Simulation summary

* LiFe2OF5 (space group Pc): PBE+U magnetic moment 0.00 μB/atom
* CuAuBr2 (space group R-3m): DFT (PBEsol) density of states within about 0.2 eV of the Fermi level 0.332 states/eV per atom, mean Fermi velocity 3.244 10⁵ m/s
* hcp Cu: MEAM (force field) volume 11.8 Å³/atom [measured: Cu (Fm-3m): volume 11.81 Å³/atom (diffraction)]
* post-perovskite NaCoF3: DFT (PBEsol) (remark: doubtful) density of states within about 0.2 eV of the Fermi level 0.963 states/eV per atom